SrGa$_3$Al$_4$ [P4/mmm]
functional: HSE06
theoretical band-gap energy: 0.0 eV

AgBO$_2$ [I$\bar{4}$2d]
functional: HSE06
theoretical band-gap energy: 2.9 eV

Pb$_4$CdSTe$_4$ [R$\bar{3}$m], biaxially strained by -1.6% in the (0001) plane
functional: r2SCAN
theoretical band-gap energy: 0.6 eV

In$_2$BiSe [R$\bar{3}$m]
functional: PBEsol
theoretical band-gap energy: 0.0 eV

lonsdaleite Si, sheared by +1.5% between the [1$\bar{1}$00] and [0001] axes
functional: HSE06
theoretical band-gap energy: 0.9 eV
observed: unstrained Si (4-layer polytype, P63/mmc): band gap 1.2 eV (optical transmission)

Ag$_2$VPO$_6$ [C2/m], biaxially strained by -2% in the (010) plane
functional: DD-r²SCANH
theoretical band-gap energy: 3.6 eV

Hg$_4$STe$_3$ [R3m]
functional: HSE06
theoretical band-gap energy: 0.0 eV

GaAlBN$_3$ [Imm2]
functional: r2SCAN
theoretical band-gap energy: 3.5 eV

Ba2ZnGe [R3m]
functional: BEEF-vdW
theoretical band-gap energy: 0.0 eV

LaBiO$_4$ [I4$_1$/a], at the lattice parameters of LaSbO$_4$
functional: PBEsol
theoretical band-gap energy: 1.1 eV

CsAlSbH [R3m], on the lattice of RbAlSbH
functional: HSE06
theoretical band-gap energy: 2.4 eV

CsK$_2$Tl$_3$I$_6$ [Cm]
functional: r2SCAN
theoretical band-gap energy: 3.3 eV

Cs$_3$Au$_2$Br [Immm], under 3 GPa pressure
functional: LDA
remark: doubtful: it relaxed to a cell whose proportions differ from the given one's by over 8%
theoretical band-gap energy: 1.1 eV

CdHgO$_2$ [P4/mmm]
functional: HSE06
theoretical band-gap energy: 0.0 eV

D022 TaAl$_3$, biaxially strained by -0.5% in the (100) plane
functional: HSE06
theoretical band-gap energy: 0.0 eV
observed: unstrained TaAl3 (I4/mmm): band gap 0 eV (metallic, no gap)

Ga$_2$CS [I$\bar{4}$2d], at the lattice parameters of Al$_2$CS
functional: HSE06
theoretical band-gap energy: 2.5 eV

RbIO$_3$ [Pmn2$_1$], at the lattice parameters of CsIO$_3$
functional: PBEsol
theoretical band-gap energy: 2.7 eV
observed: unstrained RbIO3 (R3m): optical gap 4.0 eV (at an unstated temperature)

RhTeS$_2$ [C2/m], biaxially strained by +1.6% in the (001) plane
functional: HISS
theoretical band-gap energy: 0.0 eV

Cs$_2$Li$_2$MgZnS$_4$ [C222]
functional: r2SCAN
theoretical band-gap energy: 3.6 eV

HfRuCoAl [F-43m]
functional: HSE06
remark: doubtful
theoretical band-gap energy: 0.6 eV

CdHgSTe [Cm], sheared by +3.6% between the [010] and [001] axes
functional: PBEsol
theoretical band-gap energy: 0.0 eV

MoCu2 [I4/mmm]
functional: HSEsol
theoretical band-gap energy: 0.0 eV

ZnTaN$_2$ [P4/mmm]
functional: LDA (VWN)
theoretical band-gap energy: 0.0 eV

SnSiO$_4$ [Cmmm], biaxially strained by +3% in the (010) plane
functional: r2SCAN
theoretical band-gap energy: 2.2 eV